Simulation summary

N12 run on Ag2HgSnSTe3 [Cc] finished: volume = 31.0 Å³ per atom
PBEsol run on HfGeN2O [Cc], biaxially strained by -1.5% in the (001) plane finished: volume = 16.7 Å³ per atom
r²SCAN run on Ba4Mg3Zn [P4/mmm] finished: formation energy = -0.08 eV per atom
rVV10 run on C6H4F4Br2N2 [P-1] (remark: doubtful) finished: electron effective mass = 5.38 electron masses
HSE06 run on NaCrSe2 [P-3m1], at 4.5 GPa finished: volume = 19.4 Å³ per atom; vs expt.: NaCrSe2 (R-3m) at ambient pressure: volume 20.34 Å³/atom (4 K, diffraction)
HSE06+D3 run on InB3N2As2 [Pmm2] finished: calculated smallest direct gap = 0.587 eV
SOGGA11 run on U2NiCdSn2 [P-6m2] finished: magnetic moment = 0.00 μB per atom
r²SCAN run on BaLi4Sb2 [R-3m], +4.5% [0001]/[11-20] shear strain finished: median energy of the optical transitions = 3.701 eV, energy relative to the unstrained cell = 2.966 meV/atom, shear stress = 0.868 GPa
WC run on YPd2Al3 [P6/mmm] finished: density of states within about 0.2 eV of the Fermi level = 0.426 states/eV per atom
HSE06 run on ZrSeS [P-4m2], uniaxial [100] strain of +1% finished: calculated band gap = 0.74 eV; vs expt.: ZrSeS (P-3m1): band gap 1.46 eV (single crystal, n-type, approximate)
LAK run on Ga2S2Te [I41md], uniaxial [100] strain of +1% (remark: doubtful: the cell may not be fully relaxed) finished: electron effective mass = 0.45 electron masses
r²SCAN run on SrHg4Ge3 [P4/mmm] finished: formation energy = -0.09 eV per atom